DFT results

| compound | symmetry | case | method | remark | result | expt. |
|---|---|---|---|---|---|---|
| Ge3SSeTe | P3m1 | - | LDA | - | Hill shear modulus 32.61 GPa; modulus of elasticity (Hill average) 80.88 GPa; stiffness matrix element C11 121.3 GPa; stiffness matrix element C12 30.02 GPa; stiffness matrix element C13 31.56 GPa | - |
| PdTl2Si2 | P-3m1 | - | PET-OMAD-S (machine-learned potential) | - | Hill shear modulus 10.57 GPa; modulus of elasticity (Hill average) 29.85 GPa; stiffness matrix element C11 77.65 GPa; stiffness matrix element C12 34.70 GPa; stiffness matrix element C13 48.51 GPa; stiffness matrix element C33 99.47 GPa | - |
| Cs4SnS4 | P-43m | - | PET-MAD-S 1.6 (machine-learned potential) | - | Hill shear modulus 8.95 GPa; modulus of elasticity (Hill average) 22.38 GPa; stiffness matrix element C11 28.94 GPa; stiffness matrix element C12 7.97 GPa; stiffness matrix element C44 8.05 GPa; ν_VRH 0.251 | - |
| ZrLiSiAs | P4/nmm | - | SevenNet-l3i5 (machine-learned potential) | - | Hill shear modulus 48.57 GPa; modulus of elasticity (Hill average) 123.2 GPa; stiffness matrix element C11 165.6 GPa; stiffness matrix element C12 72.07 GPa; stiffness matrix element C13 52.64 GPa; stiffness matrix element C33 125.2 GPa | - |
| ε-CoSi | - | - | PBEsol | - | Hill shear modulus 128.3 GPa; modulus of elasticity (Hill average) 327.1 GPa; stiffness matrix element C11 408.2 GPa; stiffness matrix element C12 159.1 GPa; stiffness matrix element C44 130.8 GPa; ν_VRH 0.275 | C11 345.3 GPa (single crystal, 300 K), C12 133.2 GPa (single crystal, 6.5 K, sound velocities), C44 115.9 GPa (single crystal, 300 K) |
| cubic Co3O4 | - | - | PBEsol | - | Hill shear modulus 82.28 GPa; modulus of elasticity (Hill average) 221.2 GPa; maximum site-projected spin moment 2.007 μB; ν_VRH 0.344; longitudinal acoustic velocity (polycrystalline average) 7.405 km s⁻¹ | shear modulus 83.7 GPa (polycrystal, 295 K, resonant ultrasound spectroscopy), Young's modulus 219 GPa (polycrystal, 295 K, resonant ultrasound spectroscopy), ordered moment 3.02 μB (normal spinel, for Co), Poisson's ratio 0.308 (polycrystal, 295 K, resonant ultrasound spectroscopy) |
| Cu2Se | Pn-3m | - | PBE | doubtful | Hill shear modulus 1.54 GPa; modulus of elasticity (Hill average) 4.58 GPa; stiffness matrix element C11 52.07 GPa; stiffness matrix element C12 48.89 GPa; stiffness matrix element C44 1.51 GPa; ν_VRH 0.485 | - |
| CdF2 | Fm-3m | in the unit cell of HgF2 | MACE-MPA-0 (machine-learned potential) | - | Hill shear modulus 11.18 GPa; modulus of elasticity (Hill average) 31.49 GPa; stiffness matrix element C11 119.0 GPa; stiffness matrix element C12 25.72 GPa; stiffness matrix element C44 1.66 GPa; ν_VRH 0.408 | unstrained CdF2 (Fm-3m): shear modulus 33 GPa; unstrained CdF2 (fluorite, Fm-3m): C11 186 GPa (single crystal, 300 K, ultrasonic), C12 68 GPa (single crystal, 300 K, ultrasonic), C44 22 GPa (single crystal, 295 K), Poisson's ratio 0.36 (295 K, Hill average of single-crystal constants, ultrasonic pulse) |
| PbGeMoO6 | P312 | - | PET-MAD-S 1.6 (machine-learned potential) | - | Hill shear modulus 40.22 GPa; modulus of elasticity (Hill average) 106.9 GPa; stiffness matrix element C11 229.1 GPa; stiffness matrix element C12 124.3 GPa; stiffness matrix element C13 58.12 GPa; stiffness matrix element C33 105.2 GPa | - |
| HfZrMo2O8 | C222 | - | MACE-MPA-0 (machine-learned potential) | - | Hill shear modulus 35.33 GPa; modulus of elasticity (Hill average) 98.70 GPa; ν_VRH 0.397; longitudinal acoustic velocity (polycrystalline average) 5.996 km s⁻¹; transverse sound velocity vt of the polycrystalline aggregate 2.478 km s⁻¹; Debye temperature from elastic constants 344.9 K | - |
| PbS | Fm-3m | in the unit cell of PbSe | PBE | - | Hill shear modulus 24.10 GPa; modulus of elasticity (Hill average) 58.03 GPa; stiffness matrix element C11 73.42 GPa; stiffness matrix element C12 12.25 GPa; stiffness matrix element C44 20.54 GPa | unstrained PbS (Fm-3m): Young's modulus 70.2 GPa (300 K, from measured sound speeds, ultrasonic pulse-echo); unstrained PbS (cubic, Fm-3m): C44 24.8 GPa; unstrained PbS (galena, Fm-3m): shear modulus 32.6 GPa (isotropic mean value for mineral), C12 29.8 GPa (single crystal, 298 K); unstrained PbS (rock salt, Fm-3m): C11 127 GPa (300 K) |
| Cd2SeTe | R3m | - | PET-OMat-S+D3(BJ) (machine-learned potential) | - | Hill shear modulus 11.74 GPa; modulus of elasticity (Hill average) 32.28 GPa; stiffness matrix element C11 63.46 GPa; stiffness matrix element C12 33.95 GPa; stiffness matrix element C13 30.92 GPa; stiffness matrix element C33 68.42 GPa | - |
| CaZnO2 | P-6m2 | - | MACE-MPA-0 (machine-learned potential) | - | Hill shear modulus 34.12 GPa; modulus of elasticity (Hill average) 91.87 GPa; stiffness matrix element C11 136.4 GPa; stiffness matrix element C12 103.2 GPa; stiffness matrix element C13 62.46 GPa; stiffness matrix element C33 168.4 GPa | - |
| ZB GaAs | - | - | PET-OMAD-S (machine-learned potential) | - | Hill shear modulus 37.52 GPa; modulus of elasticity (Hill average) 94.08 GPa; stiffness matrix element C11 97.15 GPa; stiffness matrix element C12 46.94 GPa; stiffness matrix element C44 49.13 GPa; ν_VRH 0.254 | shear modulus 46.6 GPa, Young's modulus 117 GPa, C11 119.2 GPa (ZnS type, single crystal, adiabatic), C12 53.8 GPa (zincblende, 300 K, recommended value), C44 59.5 GPa (zinc blende, single crystal, 300 K), Poisson's ratio 0.29 (sphalerite) |
| KMgSb | P4/nmm | - | PBE | - | Hill shear modulus 14.46 GPa; modulus of elasticity (Hill average) 35.74 GPa; stiffness matrix element C11 52.61 GPa; stiffness matrix element C12 7.38 GPa; stiffness matrix element C13 12.89 GPa | - |
| Na2Mn2CS | P4mm | - | SevenNet-l3i5 (machine-learned potential) | doubtful: it relaxed to a cell whose proportions differ from the given one's by over 8% | Hill shear modulus 14.09 GPa; modulus of elasticity (Hill average) 35.64 GPa; stiffness matrix element C11 110.0 GPa; stiffness matrix element C12 49.59 GPa; stiffness matrix element C13 1.83 GPa; stiffness matrix element C33 14.33 GPa | - |
| GaAlSb2 | P-4m2 | - | PBEsol | - | Hill shear modulus 30.05 GPa; modulus of elasticity (Hill average) 75.84 GPa; stiffness matrix element C11 98.89 GPa; stiffness matrix element C12 21.66 GPa; stiffness matrix element C13 39.04 GPa | - |
| Ti2Co3Al3 | P-4m2 | - | PET-OMat-S (machine-learned potential) | - | Hill shear modulus 51.27 GPa; modulus of elasticity (Hill average) 137.5 GPa; stiffness matrix element C11 169.2 GPa; stiffness matrix element C12 143.8 GPa; stiffness matrix element C13 114.5 GPa; stiffness matrix element C33 212.2 GPa | - |
| Cd2AsI | R3m | - | optB88-vdW | doubtful | Hill shear modulus 8.59 GPa; modulus of elasticity (Hill average) 23.43 GPa; stiffness matrix element C11 58.57 GPa; stiffness matrix element C12 36.98 GPa; stiffness matrix element C13 11.91 GPa; stiffness matrix element C33 37.59 GPa | - |
| Sr3TiO5 | I4/mcm | - | rigid-ion Morse (force field) | - | Hill shear modulus 35.57 GPa; modulus of elasticity (Hill average) 89.49 GPa; stiffness matrix element C11 97.14 GPa; stiffness matrix element C12 33.51 GPa; stiffness matrix element C13 46.84 GPa; stiffness matrix element C33 110.3 GPa | - |
| YScIn2O6 | R3 | - | MACE-MPA-0 (machine-learned potential) | - | Hill shear modulus 61.58 GPa; modulus of elasticity (Hill average) 162.7 GPa; stiffness matrix element C11 257.2 GPa; stiffness matrix element C12 130.8 GPa; stiffness matrix element C13 102.0 GPa; stiffness matrix element C33 199.2 GPa | - |
| PbHgF3 | R3c | - | PET-MAD-S 1.6 (machine-learned potential) | - | Hill shear modulus 9.93 GPa; modulus of elasticity (Hill average) 27.74 GPa; stiffness matrix element C11 76.23 GPa; stiffness matrix element C12 59.58 GPa; stiffness matrix element C13 30.76 GPa; stiffness matrix element C33 44.92 GPa | - |
| Au2AgPd | P-6m2 | - | SevenNet-l3i5 (machine-learned potential) | - | Hill shear modulus 28.99 GPa; modulus of elasticity (Hill average) 81.54 GPa; stiffness matrix element C11 179.7 GPa; stiffness matrix element C12 125.9 GPa; stiffness matrix element C13 120.5 GPa; stiffness matrix element C33 216.2 GPa | - |
| Ga2PSb | P-4m2 | on the lattice of Ga2AsSb | PBEsol | - | Hill shear modulus 36.10 GPa; modulus of elasticity (Hill average) 86.46 GPa; stiffness matrix element C11 99.57 GPa; stiffness matrix element C12 12.67 GPa; stiffness matrix element C13 29.94 GPa; stiffness matrix element C33 84.80 GPa | - |
| NaLaHf2O6 | P4/mmm | - | MACE-MPA-0 (machine-learned potential) | - | Hill shear modulus 79.46 GPa; modulus of elasticity (Hill average) 206.8 GPa; stiffness matrix element C11 318.4 GPa; stiffness matrix element C12 79.97 GPa; stiffness matrix element C13 108.8 GPa; stiffness matrix element C33 331.4 GPa | - |
| SnTe | Fm-3m | in the unit cell of GeTe | LDA | - | Hill shear modulus 32.72 GPa; modulus of elasticity (Hill average) 88.42 GPa; stiffness matrix element C11 266.1 GPa; stiffness matrix element C12 15.57 GPa; stiffness matrix element C44 6.95 GPa; ν_VRH 0.351 | unstrained SnTe (Fm-3m): shear modulus 19.7 GPa (ultrasonic pulse echo), Young's modulus 51.2 GPa (ultrasonic pulse echo), C11 112.5 GPa (298 K), C12 7.5 GPa (298 K), Poisson's ratio 0.3 (ultrasonic pulse echo); unstrained SnTe (rock salt, Fm-3m): C44 9.7 GPa (293 K) |
| stishovite (SiO2) | - | - | PBE | - | Hill shear modulus 201.7 GPa; modulus of elasticity (Hill average) 484.4 GPa; stiffness matrix element C11 391.6 GPa; stiffness matrix element C12 164.2 GPa; stiffness matrix element C13 176.3 GPa | shear modulus 217 GPa (stishovite), Young's modulus 536.2 GPa (stishovite), C11 453 GPa (stishovite (rutile structure), 298 K), C12 211 GPa (stishovite (rutile structure), 298 K), C13 203 GPa (stishovite (rutile structure), 298 K) |
| SnBiSbS4 | R3m | - | LDA | - | Hill shear modulus 31.59 GPa; modulus of elasticity (Hill average) 78.18 GPa; stiffness matrix element C11 108.2 GPa; stiffness matrix element C12 31.57 GPa; stiffness matrix element C13 31.35 GPa | - |
| HgZn4S5 | R3m | - | PET-MAD-S 1.6 (machine-learned potential) | - | Hill shear modulus 27.90 GPa; modulus of elasticity (Hill average) 73.85 GPa; ν_VRH 0.324; longitudinal acoustic velocity (polycrystalline average) 4.635 km s⁻¹; transverse sound velocity vt of the polycrystalline aggregate 2.367 km s⁻¹; Debye temperature from elastic constants 287.3 K | - |
| GaAl2As3 | I-4m2 | in the unit cell of GaAl2P3 | PBEsol | - | Hill shear modulus 40.03 GPa; modulus of elasticity (Hill average) 107.6 GPa; stiffness matrix element C11 179.0 GPa; stiffness matrix element C12 68.03 GPa; stiffness matrix element C13 97.65 GPa | - |
| InGa2AlS6 | Cm | - | SevenNet-0 (machine-learned potential) | doubtful: it relaxed to a cell whose proportions differ from the given one's by over 8% | Hill shear modulus 10.75 GPa; modulus of elasticity (Hill average) 26.74 GPa; ν_VRH 0.244; longitudinal acoustic velocity (polycrystalline average) 3.100 km s⁻¹; transverse sound velocity vt of the polycrystalline aggregate 1.804 km s⁻¹; Debye temperature from elastic constants 207.1 K | - |
| 2H-SiGe | - | - | PBE | - | Hill shear modulus 55.25 GPa; modulus of elasticity (Hill average) 131.5 GPa; stiffness matrix element C11 153.5 GPa; stiffness matrix element C12 36.27 GPa; stiffness matrix element C13 21.11 GPa | - |